With LDA, we obtain for Zn4HgTe5 in Imm2 a modulus of rigidity (Hill average) of 23.46 GPa, a Young's modulus (Voigt–Reuss–Hill average) of 61.35 GPa, an isotropic Poisson ratio (VRH) of 0.308, a polycrystalline longitudinal sound velocity of 3.631 km/s and a polycrystalline shear wave velocity of 1.914 km/s. With MACE-MPA-0 (machine-learned potential), we obtain for a 2D sheet of AlI₂Pd₅ (+0.75% in-plane uniaxial strain perpendicular to the shortest lattice vector) (remark: without LO-TO splitting) a highest optical phonon frequency at Γ of 245 cm^-1. Calculations on AlCr₄CuS₈ in F4̄3m ([111] axis strained uniaxially by +1%) with PBE yield an a of 9.977 Å, a mass per unit volume of 3.712 g/cm^3, an average nearest-neighbor distance ⟨d_NN⟩ of 2.324 Å, a minimum first-shell distance around Al of 2.296 Å, a longest Al bond length in the first coordination shell of 2.305 Å and a ⟨ε_⊥⟩ of -0.273 %. In experiments on unstrained AlCr4CuS8 (F-43m), a = 9.941 Å (300 K, synchrotron powder XRD). With LDA, we obtain for GaSnTi₆ in P6̄m2 (remark: doubtful) a DOS near E_F (about ±0.2 eV) of 0.842 states/eV per atom. With LDA, we obtain for Cd₂SSe in P3m1 (with the lattice vectors of Hg₂SSe) (remark: without LO-TO splitting) a highest optical phonon frequency at Γ of 263 cm^-1. With r²SCAN, we obtain for AlAuSe₂ in P3̄m1 a DOS near E_F (about ±0.2 eV) of 0.249 states/eV per atom and a ⟨v_F⟩ of 2.980 10⁵ m/s. Calculations on VCo3Si8 in Cmmm with MS2 yield a DOS near E_F (about ±0.4 eV) of 0.440 states/eV per atom. Calculations on N₅Sc₃Y₂ in C2/m (biaxially strained by +3% in the (100) plane) with PET-MAD-S 1.6+D3(BJ) (machine-learned potential) yield a cell volume per atom of 13.2 Å³ per atom. Calculations on GeHfSiZr in Pmmm with PBEsol yield a DOS near E_F (about ±0.2 eV) of 0.430 states/eV per atom and a ⟨v_F⟩ of 4.212 10⁵ m/s. With PBE, we obtain for CrF₃ in R3̄c (+3.6% biaxial strain in (0001), no Poisson relaxation) a maximum atom-resolved spin moment of 2.833 μB. In experiments on unstrained CrF3 (R-3c), the ordered moment is 3 μB (for Cr, 4.2 K). With PBEsol, we obtain for Al₄As₂PSb in Pmm2 (remark: doubtful) an orientationally averaged electronic relative permittivity ε_r,∞ of 10.11. Calculations on Bi₄Se₃Te₃ in Pm (biaxially strained by +1.5% in the (001) plane) with PBE+D3 (remark: doubtful: the k-points may have missed a band edge, or a crossing of bands) yield a calculated bandgap of 0.59 eV. Calculations on CaHMgN in I4₁md with PET-OMat-S (machine-learned potential) yield a configurational energy (I4̄m2 ordering taken as zero) of -21.18 meV per atom. With PET-OMat-S (machine-learned potential), we obtain for CN₂VZr₂ in P3m1 a cell volume per atom of 11.2 Å³ per atom. Calculations on GeSi2O6 in C2 (+2.4% biaxial strain in the (001) plane) with rigid-ion Morse (force field) yield a cell volume per atom of 14.4 Å³ per atom. Calculations on Mg2ZnO3 in P-6m2 (+2.4% uniaxial strain along [1-100], other dimensions held) with HSE06@PBE yield a calculated minimum direct band gap of 3.920 eV.